{"formula": "Ag2MoI4O14", "sg": "C2/c", "xc": "BEEF-vdW", "computed bandgap [eV]": 2.1}
{"formula": "CdK₃B₅O₁₀", "sg": "P2₁/c, no. 14", "xc": "r2SCANh", "computed bandgap [eV]": 5.4}
{"formula": "K₂MgC₂O₆", "sg": "R3̄m, no. 166", "xc": "BEEF-vdW", "computed bandgap [eV]": 4.3}
{"formula": "NbI₅", "sg": "P1̄, no. 2", "case": "lattice parameters and atomic positions from r2SCAN+rVV10", "xc": "G₀W₀@r2SCAN", "computed bandgap [eV]": 1.5, "expt.": "NbI5 (phase not stated): band gap 1.0 eV"}
{"formula": "NaCl-type BaS", "case": "lattice parameters and atomic positions from r2SCAN+rVV10", "xc": "an optimally tuned hybrid with spin-orbit coupling", "computed bandgap [eV]": 3.9, "expt.": "band gap 3.78 eV"}
{"formula": "RbSb", "sg": "P2₁2₁2₁, no. 19", "xc": "PBE0", "computed bandgap [eV]": 1.7, "expt.": "band gap 0.88 eV"}
{"formula": "pyrite-type MnSe₂", "case": "single point on the r2SCAN geometry", "xc": "PBE0", "computed bandgap [eV]": 2.3}
{"formula": "Cs2AgVS4", "sg": "Fddd", "case": "on the r2SCAN+rVV10 structure", "xc": "LC-ωPBE", "computed bandgap [eV]": 7.2}
{"formula": "low-temperature GeS₂", "sg": "Fdd2, no. 43", "xc": "r2SCANh", "computed bandgap [eV]": 3.5, "expt.": "GeS2 (amorphous, glass): optical gap 3.2 eV (approximate)"}
{"formula": "double perovskite TiMgLa₂O₆", "case": "single point on the r2SCAN geometry", "xc": "an optimally tuned hybrid with spin-orbit coupling", "computed bandgap [eV]": 5.4}
{"formula": "V₃BiPb₃O₁₂", "sg": "Cc, no. 9", "case": "single point on the r2SCAN geometry", "xc": "PBEsol with its own U and V", "computed bandgap [eV]": 3.4}
{"formula": "CrBr₃", "sg": "R3̄, no. 148", "xc": "revTPSS", "remark": "it relaxed far from the starting structure", "computed bandgap [eV]": 1.9, "expt.": "optical gap 1.48 eV (1.6 K, photoluminescence)"}
{"formula": "V₂FeO₄", "sg": "Fd3̄m, no. 227", "xc": "r2SCAN0", "computed bandgap [eV]": 3.3}
{"formula": "CsTmZnTe3", "sg": "Cmcm", "case": "on the r2SCAN+rVV10 structure", "xc": "r2SCANh", "remark": "4f levels left out", "computed bandgap [eV]": 2.2}
{"formula": "AuCdCsS₂", "sg": "Cmme, no. 67", "case": "lattice parameters and atomic positions from r2SCAN+rVV10", "xc": "an optimally tuned hybrid with spin-orbit coupling", "computed bandgap [eV]": 3.5, "expt.": "AuCdCsS2 (orthorhombic): band gap 3.06 eV"}
{"formula": "Zn2P2S6", "sg": "C2/m", "case": "on the r2SCAN+rVV10 structure", "xc": "G₀W₀@r2SCAN", "computed bandgap [eV]": 3.5, "expt.": "band gap 3.4 eV"}
{"formula": "In₂Na₂GeS₆", "sg": "Cc, no. 9", "case": "lattice parameters and atomic positions from r2SCAN+rVV10", "xc": "G₀W₀@r2SCAN, plus r2SCAN's shift by spin-orbit coupling", "computed bandgap [eV]": 4.1, "expt.": "band gap 3.17 eV (powder, 298 K, UV-vis diffuse reflectance)"}
{"formula": "Mg₁₀Si₃O₁₈H₄", "sg": "Pnn2, no. 34", "xc": "DFT-PBEsol", "computed bandgap [eV]": 5.1}
{"formula": "In₂Na₂GeSe₆", "sg": "Cc, no. 9", "xc": "rVV10", "computed bandgap [eV]": 1.1, "expt.": "band gap 2.47 eV (monoclinic)"}
{"formula": "vacancy-ordered double perovskite Cs₂TeBr₆", "xc": "r2SCANh", "computed bandgap [eV]": 2.7, "expt.": "optical gap 1.9 eV (powder, absorption edge)"}
{"formula": "CdHgSBr", "sg": "Cmmm, no. 65", "xc": "B3LYP", "computed bandgap [eV]": 0.0, "expt.": "CdHgSBr (orthorhombic): band gap 2.41 eV"}
{"formula": "Bi4Ge3O12", "sg": "I-43d", "case": "on the r2SCAN structure", "xc": "HSE06 with spin-orbit coupling", "computed bandgap [eV]": 4.5, "expt.": "band gap 4.1 eV (eulytite, 298 K, approximate)"}
{"formula": "ZrGeTe₄", "sg": "Cmc2₁, no. 36", "case": "lattice parameters and atomic positions from r2SCAN+rVV10", "xc": "QSGW", "computed bandgap [eV]": 0.9, "expt.": "optical gap 0.5 eV (roughly, an indirect gap, at room temperature, from a Tauc plot, on bulk flakes)"}
{"formula": "calomel (HgCl)", "case": "lattice parameters and atomic positions from r2SCAN+rVV10", "xc": "HISS", "computed bandgap [eV]": 3.7, "expt.": "band gap 3.5 eV"}